DFT results

ScB7N8 in Cm by PBE+D3(BJ) -> E_f -1.12 eV per atom
LiCuIn2Se4 in I-4, -3.6% biaxial strain parallel to (001), zero out-of-plane strain by PET-OMAD-S (machine-learned potential) (remark: without LO-TO splitting) -> top zone-centre optical mode 441 cm⁻¹
Pb2ZrTiO6 in P4/mmm by PBEsol (remark: doubtful) -> electron band mass 0.75 m_0
ZnS in P3m1 by r2SCAN -> E_f -0.98 eV per atom [experiment: ZnS (F-43m): formation enthalpy = -206.1 kJ/mol, or -1.068 eV/atom]
HfGeO4 in I-4m2 by r2SCAN -> mh* (harmonic average over directions) 3.402 m_0
β-Si3N4 in P63/m by revPBE -> E_f -1.02 eV per atom [experiment: formation enthalpy = -828 kJ/mol (powder, 298.15 K, fluorine combustion calorimetry)]
MoMn in Cmmm by PBEsol -> cell parameter a 3.070 angstrom, b 4.232 angstrom, unit-cell edge length c 4.068 angstrom, D_calc 9.481 g cm⁻³, average distance from each atom to its closest neighbor 2.548 angstrom, minimum nearest-neighbour distance for Mo 2.548 angstrom
TiSnSe4 in P2/m, P = 4 GPa by PBE -> average DOS within approximately ±0.2 eV of the Fermi level 0.277 states/eV per atom
Mn6SnGeC2 in P4/mmm by PBEsol -> mean atomic volume 10.9 Å^3/atom
Mg3Sb2As2P2 in Cmm2, +1% uniaxial strain along [010] by vdW-DF-cx -> average DOS within approximately ±0.2 eV of the Fermi level 0.231 states/eV per atom
Ga2AlAs3 in Imm2 by GFN1-xTB (tight binding) -> frequency of the lowest Γ-point optical mode (negative values denote imaginary frequencies) 60.42 cm⁻¹
BiRuO3 in R3c by MACE-MPA-0 (machine-learned potential) -> E_f -1.10 eV per atom